{"formula": "Ca3La(CN2)2F5", "sg": "Cm", "xc": "DD-RSH-CAM with spin-orbit coupling", "calculated lowest direct band-to-band transition energy minus band gap in DD-RSH-CAM [eV]": 0.27}
{"formula": "tantalum monoarsenide(103) slab", "sg": "#109", "xc": "r2SCAN meta-GGA", "surface energy per unit area [J/m^2]": 1.86}
{"formula": "zinc carbodiimide", "sg": "#122", "xc": "HSE06 hybrid DFT", "calculated electronic band gap [eV]": 4.90, "observed": "band gap 4.32 eV (indirect gap)"}
{"formula": "Ti4N(130) slab", "sg": "#65", "xc": "r2SCAN meta-GGA", "workfunction [eV]": 3.83}
{"formula": "P4Se5", "sg": "#33", "xc": "r2SCAN+D4", "net magnetization [Bohr magnetons per atom]": 0.00}
{"formula": "A15 Cr3Ge(321) slab", "case": "no spin", "xc": "DFT (PBEsol)", "surface energy per unit area [J/m^2]": 3.05}
{"formula": "Ba3Sr4O7", "sg": "#71", "xc": "HSE06 hybrid DFT", "net magnetization [Bohr magnetons per atom]": 0.00}
{"formula": "Ba9Sc2Si6O24", "sg": "R-3", "xc": "diffusion Monte Carlo on cohesion (with LDA's fixed nodes, against r2SCAN)", "ΔE_coh (DMC − DFT) [eV/atom]": -0.09}
{"formula": "Li2AgSb", "sg": "#216", "xc": "HSE06 hybrid DFT", "calculated E_g (direct) [eV]": 0.84}
{"formula": "ZrMoO4", "sg": "#141", "xc": "DFT (HSE06)", "HSE06 starting-point band gap for G0W0 [eV]": 3.02}
{"formula": "2H-molybdenum(IV) selenide", "xc": "r2SCAN+rVV10", "density ρ [g/cc]": 6.81, "decomposition energy (negative if stable) [meV per atom]": -236, "crystal binding energy relative to isolated atoms [eV/atom]": 4.56, "observed": "density 6.9 g/cm³, cohesive energy 4.55 eV per atom (heats of formation)"}
{"formula": "TaAsTe", "sg": "#71", "xc": "r2SCAN+rVV10", "volume [Å3/atom]": 20.9}
{"formula": "LiSiB", "sg": "P63mc", "xc": "diffusion Monte Carlo on cohesion (with LDA's fixed nodes)", "E_coh (DMC) [eV/atom]": 4.16}
{"formula": "MnIn3", "sg": "P42/mnm", "case": "(001) surface", "xc": "r2SCAN meta-GGA", "workfunction [eV]": 4.08}
{"formula": "magnesium carbodiimide", "sg": "#166", "xc": "diffusion Monte Carlo on cohesion (with LDA's fixed nodes)", "E_coh (DMC) [eV/atom]": 5.44}
{"formula": "L12 Ni3Sn", "sg": "Pm-3m", "xc": "r2SCAN meta-GGA", "formation enthalpy [eV/atom]": -0.13, "observed": "Ni3Sn (P63/mmc): formation enthalpy -93.8 kJ/mol"}